Computed values

With HSE06, we obtain for Na6O(SO4)2 (Fm-3m) a theoretical least direct gap of 4.79 eV.
Calculations on GaAl2Se3 (P63/mcm) with r2SCAN+D4 yield a volume of 25.0 Å³/atom.
Calculations on CsCl-type cesium iodide with HSE06 yield a theoretical least direct gap of 5.05 eV. Experimentally, it has a band gap of 6.4 eV.
With HSE06, we obtain for V5S9 (Pnma) a theoretical band gap of 0.00 eV.
Calculations on the (001) surface of Nb4Mo4PdHg3 (C2/m) (slab: large) with RPBE yield an adsorption energy of H by RPBE of -0.40 eV.
With PBEsol, we obtain for NaLi5Zn6V5SbO24 (P1) a volume of 13.4 Å³/atom.
With HSE06, we obtain for YBiOS2 (P4/nmm) a theoretical least direct gap of 1.14 eV and a theoretical band gap with spin-orbit coupling of 0.52 eV.
With r²SCAN, we obtain for BaRu2B2 (I4/mmm) (face: (0 0 1)) a mean surface energy of the equilibrium shape of 1.27 J/m², a share of the equilibrium shape on its main form of face of 40 %, a flatness of the equilibrium shape of 2.03, an elongation of the equilibrium shape of 1, a sphericity of the equilibrium shape of 0.86 and a formation energy of a 5 nm particle of -0.164 eV per atom.
With HSE06, we obtain for LaY2Al3O9 (Pnma) a theoretical band gap of 6.62 eV.
With HSE06, we obtain for WMoSeS3 (Pnma) a theoretical band gap of 1.69 eV.
With r2SCAN+rVV10, we obtain for magnesium acetylide (P42/mnm) a bulk modulus of 85 GPa.
With a search for hops corrected in HSE06 (with a learned potential, which alone relaxed some or all structures), we obtain for lithium orthotantalate (I-43m) (ion: Cu, by: interstitial, directions: 1) (remark: here with no correction for the supercell's size) a migration barrier for interstitial Cu along the easiest path, by HSE06 of 0.27 eV.
With r2SCAN+rVV10, we obtain for LiAl5As4Se2 (Pmc21) a volume of 22.8 Å³/atom.
With HSE06, we obtain for YZnAsO (R-3m) a theoretical band gap of 1.52 eV. In the lab, YZnAsO (P4/nmm) shows a band gap of 1.9 eV (optical).
Calculations on the (331) surface of Li2NiGe (F-43m) (no spin) with r²SCAN yield a surface energy of 0.96 J/m2.
With r²SCAN, we obtain for Zn3Al5Re4O11N5 (R3m) a bulk modulus of 235 GPa.
Calculations on Li on Zn's site in Zn3Se2S (Imm2) with the study of a defect (r2SCAN+rVV10, against HSE06's band edges, with one trapped carrier's self-interaction removed) yield a defect's formation energy in mid-gap, under the growth that favours it of -0.12 eV.
With HSE06, we obtain for CaGaAl3O7 (C2) a theoretical band gap of 5.42 eV.
With r2SCAN+rVV10, we obtain for the (110) surface of NaCd2ScHf2S8 (P2221) a surface energy of 0.55 J/m2.
With r²SCAN, we obtain for W2NiRu (Cmcm) a net magnetic moment of 0.00 μB/atom.
With r²SCAN, we obtain for Mg2CdS3 (P-3m1) a net magnetic moment of 0.00 μB/atom.
Calculations on Lu2MgPd2 (P4/mbm) with r²SCAN yield a shear modulus of 25 GPa and a Young's modulus of 69 GPa.
With r²SCAN, we obtain for Sr15Ag4O24 (P2) a density of 5.40 g/cm³, an energy above competing phases of 82 meV/atom and a cohesive energy of 4.59 eV/atom.
With r²SCAN, we obtain for MgSc2SnO6 (R-3) a shear modulus of 72 GPa and a Young's modulus of 180 GPa.
With r²SCAN, we obtain for BeZnSi2As4 (P2221) a formation energy of -0.27 eV/atom.
Calculations on ordered Sn0.1Si0.9 (P21) with r²SCAN yield a density of 2.89 g/cm³, an energy above competing phases of 54 meV/atom and a cohesive energy of 4.47 eV/atom.
Calculations on MnFeRhSb2(PO4)6 (R3) with r2SCAN+U yield a shear modulus of 51 GPa and a Young's modulus of 126 GPa.
Calculations on CaHfN2 (R-3m) with HSE06 yield a theoretical least direct gap of 2.33 eV and a theoretical band gap with spin-orbit coupling of 1.40 eV.
With HSE06, we obtain for ThHfN2Te (Pmmm) a theoretical least direct gap of 1.79 eV.
Calculations on the (110) surface of Pd3PtSb4 (P2/m) (sites: 2) with the study of adsorption in the RPA (on RPBE's orbitals and structures) yield an energy of CO on one atom less that at its best other site, in the RPA of -0.01 eV.
With r2SCAN+rVV10, we obtain for cadmium tin phosphide (R3m) a density of 4.78 g/cm³, an energy above competing phases of 86 meV/atom, a cohesive energy of 3.05 eV/atom and a states at Fermi level of 0.08 per eV per atom. When CdSnP2 (chalcopyrite, I-42d) is measured, the density is 4.86 g/cm³ (from lattice constants).
Calculations on ordered Sc0.875Al0.125N (R-3m) with HSE06 yield a theoretical band gap of 1.03 eV.